MgZr2Cu2 (P4/mbm)
functional: r²SCAN
incompressibility: 106 GPa

Ni9Ge4B2 (I-42m)
functional: r²SCAN
incompressibility: 189 GPa

C4Hf9N6 (P-1, #2)
functional: r²SCAN
incompressibility: 241 GPa

Mn2Ni11O13 (P-1, #2)
functional: r2SCAN+U
incompressibility: 203 GPa

BaBeTe2 (I-42d, #122)
functional: r2SCAN+rVV10
incompressibility: 39 GPa

AsBeK (P6_3/mmc, #194)
functional: r2SCAN+rVV10
incompressibility: 44 GPa

Ga2SiTe (P-4m2, #115)
functional: PBEsol
incompressibility: 56 GPa

2H-BaMnO3 (P6_3/mmc, #194)
functional: r2SCAN+rVV10
incompressibility: 99 GPa

beta-Li2O3Sn
functional: r²SCAN
incompressibility: 99 GPa

CsSc12Te15 (P-62m, #189)
functional: r2SCAN+rVV10
incompressibility: 27 GPa

IrLi5Sn2 (P-4m2, #115)
functional: r²SCAN
incompressibility: 50 GPa

CsLa2YTe4 (R-3m)
functional: r2SCAN+rVV10
incompressibility: 41 GPa

CaS2Sc (R-3m, #166)
functional: PBEsol
incompressibility: 84 GPa

Sc12Co6In (Im-3)
functional: r²SCAN
incompressibility: 75 GPa

InIrSm (P-62m, #189)
functional: r²SCAN
incompressibility: 115 GPa

Cs3HgInS3Te (P2_1/c, #14)
functional: r²SCAN
incompressibility: 16 GPa

Co9Fe4Mn3 (Pm-3m, #221)
functional: r²SCAN
incompressibility: 196 GPa

GaIn3O6 (Ia-3, #206)
functional: r2SCAN+rVV10
incompressibility: 182 GPa

GeHgO6Te (P312, #149)
functional: r2SCAN+rVV10
incompressibility: 138 GPa

CuNiZn2 (Fm-3m, #225)
functional: r²SCAN
incompressibility: 153 GPa

B4TaW3 (Pmm2, #25)
functional: r²SCAN
incompressibility: 344 GPa
observed: Ta0.25W0.75B (alloy, Cmcm): bulk modulus 340 GPa (radial X-ray diffraction in a diamond-anvil cell)

CGaHf2 (P6_3/mmc, #194)
functional: r²SCAN
incompressibility: 150 GPa

AlH2Na3O9P2 (C2/m, #12)
functional: r²SCAN
incompressibility: 66 GPa

CaO6Sb2 (P6_3/mcm, #193)
functional: r²SCAN
incompressibility: 110 GPa

MgSb8 (R-3)
functional: r2SCAN+rVV10
incompressibility: 50 GPa

Cs8Zn8Mo12O47(O2) (P1)
functional: r²SCAN
incompressibility: 46 GPa

Mo2O15W3 (P2_1/m, #11)
functional: r2SCAN+U+rVV10
incompressibility: 73 GPa

Ba2CdHfO8Sc2Sr2Te2 (I-4m2, #119)
functional: r²SCAN
incompressibility: 90 GPa

C2TiW (P6_3/mmc, #194)
functional: r²SCAN
incompressibility: 331 GPa

NiSiW (Pnma, #62)
functional: r²SCAN
incompressibility: 266 GPa

Sc3MoO6 (R-3)
functional: r2SCAN+U
incompressibility: 185 GPa

PdSO4 (C2/c)
functional: r²SCAN
incompressibility: 25 GPa